ordered Hf<sub>0.5</sub>Zr<sub>0.25</sub>Ti<sub>0.25</sub>Se<sub>2</sub> (space group C2/m), freestanding sheet, 1 layer
functional: r²SCAN+D3(BJ)
calculated smallest valence-to-conduction band gap at the same k-point: 0.464 eV

ordered Cd<sub>0.6</sub>Hg<sub>0.4</sub>S<sub>0.6</sub>Se<sub>0.4</sub> (space group C2), (100) facet, 9.4 Å film
functional: HSE06
calculated smallest valence-to-conduction band gap at the same k-point: 2.226 eV

Sr3CoC3N3 (space group P63/m)
functional: HSE06
calculated smallest valence-to-conduction band gap at the same k-point: 2.057 eV

HfSnPtSe6 (space group R3), sheet, 3 layers
functional: HSE06+D3(BJ)
calculated smallest valence-to-conduction band gap at the same k-point: 1.844 eV
hole effective mass m<sub>h</sub>* harmonically averaged over directions: 0.383 m_0

In<sub>2</sub>Cd<sub>2</sub>O<sub>5</sub> (space group R3m)
functional: r²SCAN+D3(BJ)
calculated smallest valence-to-conduction band gap at the same k-point: 0.624 eV

Na<sub>2</sub>FrAsS<sub>4</sub> (space group I-42m), (100) facet, 14.4 Å film
functional: HISS
calculated smallest valence-to-conduction band gap at the same k-point: 3.636 eV

ordered Ga<sub>0.6</sub>Al<sub>0.4</sub>P<sub>0.8</sub>Sb<sub>0.2</sub> (space group Imm2), (100) facet, 7.9 Å film
functional: PBEsol
calculated smallest valence-to-conduction band gap at the same k-point: 0.876 eV

Ca<sub>2</sub>RaAs<sub>2</sub> (space group P-3m1), (11-20) facet, 12.2 Å film
functional: HSE06
calculated smallest valence-to-conduction band gap at the same k-point: 1.527 eV

SiBiTe<sub>3</sub> (space group P-31m)
functional: TASK
calculated smallest valence-to-conduction band gap at the same k-point: 1.617 eV
measured: SiBiTe3 (R-3): band gap 0.25 eV (infrared absorption edge)

CdPb<sub>2</sub>Se<sub>3</sub> (space group P-3m1), (10-10) facet, 14.6 Å film
functional: LDA
calculated smallest valence-to-conduction band gap at the same k-point: 0.877 eV

Ga<sub>4</sub>ZnAs<sub>4</sub>S (space group R3m)
functional: HSE06
calculated smallest valence-to-conduction band gap at the same k-point: 1.355 eV

ZnO (space group Pnma), (100) facet, 14.2 Å film
functional: HSE06
calculated smallest valence-to-conduction band gap at the same k-point: 2.621 eV
measured: bulk ZnO (wurtzite, P63mc): band gap 3.35 eV (300 K, direct)

ordered Mg<sub>0.5</sub>Cd<sub>0.5</sub>S<sub>0.75</sub>Se<sub>0.25</sub> (space group Cm), (010) facet, 8.2 Å film
functional: sX-LDA
calculated smallest valence-to-conduction band gap at the same k-point: 2.870 eV

Mg2NF (space group I41/amd), (001) surface, 5.0 Å film
functional: WC
calculated smallest valence-to-conduction band gap at the same k-point: 1.728 eV

ZnLiRbO<sub>2</sub> (space group C2/m)
functional: HSE06
calculated smallest valence-to-conduction band gap at the same k-point: 3.815 eV

Cu<sub>2</sub>TeCl<sub>6</sub> (space group R-3), freestanding sheet, 1 layer
functional: HSE06+D3
calculated smallest valence-to-conduction band gap at the same k-point: 2.993 eV

WCa<sub>2</sub>O<sub>5</sub> (space group C2), (001) facet, 16.1 Å film
functional: HSE06
calculated smallest valence-to-conduction band gap at the same k-point: 5.229 eV

ordered In<sub>0.2</sub>Al<sub>0.8</sub>P<sub>0.8</sub>As<sub>0.2</sub> (space group Imm2)
functional: HSE06
calculated smallest valence-to-conduction band gap at the same k-point: 1.946 eV

Na<sub>5</sub>HCl<sub>4</sub> (space group I4/mmm)
functional: HISS
calculated smallest valence-to-conduction band gap at the same k-point: 6.014 eV
hole effective mass m<sub>h</sub>* harmonically averaged over directions: 2.798 m_0

Ga<sub>4</sub>N<sub>3</sub>P, (11-20)-oriented slab, about 8 Å thick (on the ordered crystal's own axes)
functional: PBEsol
calculated smallest valence-to-conduction band gap at the same k-point: 0.452 eV

ordered Hf<sub>0.6</sub>Zr<sub>0.4</sub>S<sub>1.6</sub>Te<sub>0.4</sub> (space group Cm)
functional: HSE12
calculated smallest valence-to-conduction band gap at the same k-point: 0.932 eV

TlCl (space group Fm-3m), (001) facet, 12.7 Å film
functional: sX-LDA
calculated smallest valence-to-conduction band gap at the same k-point: 3.402 eV
measured: bulk TlCl (CsCl structure, Pm-3m): smallest direct gap 3.41 eV (4.2 K, X6+ to X6-)

BiAlSr<sub>2</sub>O<sub>6</sub> (space group I4/m)
functional: HISS
calculated smallest valence-to-conduction band gap at the same k-point: 3.360 eV

LaFI<sub>2</sub> (space group P6<sub>3</sub>/mmc), freestanding sheet, 1 layer
functional: HSE06+D3
calculated smallest valence-to-conduction band gap at the same k-point: 3.837 eV

LiAs (space group P21/c), (100) surface, 10.2 Å film
functional: HSE06
calculated smallest valence-to-conduction band gap at the same k-point: 1.617 eV

Zr<sub>2</sub>HfSe<sub>2</sub>Te<sub>4</sub> (space group Cm), freestanding sheet, 1 layer
functional: HSE06+D3(BJ)
calculated smallest valence-to-conduction band gap at the same k-point: 0.452 eV

MoAl<sub>2</sub>O<sub>6</sub> (space group P4<sub>2</sub>/mnm)
functional: HSE12s
calculated smallest valence-to-conduction band gap at the same k-point: 2.489 eV

NbYN<sub>2</sub>O (space group Pmc2<sub>1</sub>), (010) facet, 12.3 Å film
functional: HISS
calculated smallest valence-to-conduction band gap at the same k-point: 3.747 eV

ordered Hg<sub>0.2</sub>Zn<sub>0.8</sub>S<sub>0.6</sub>Se<sub>0.4</sub> (space group Imm2), (100) facet, 7.9 Å film
functional: vdW-DF-cx
calculated smallest valence-to-conduction band gap at the same k-point: 1.733 eV

Sn<sub>2</sub>CaS<sub>3</sub> (space group I4/mmm)
functional: HSEsol
calculated smallest valence-to-conduction band gap at the same k-point: 0.539 eV
hole effective mass m<sub>h</sub>* harmonically averaged over directions: 0.098 m_0

ordered Mg<sub>0.25</sub>Zn<sub>0.75</sub>O (space group P2<sub>1</sub>/m), (010) facet, 6.0 Å film
functional: EV93
calculated smallest valence-to-conduction band gap at the same k-point: 0.637 eV
measured: Mg0.25Zn0.75O (alloy, wurtzite, P63mc): band gap 3.8 eV (film, 300 K, optical absorption)

SrTe2 (space group I4/mcm)
functional: N12-SX
calculated smallest valence-to-conduction band gap at the same k-point: 2.065 eV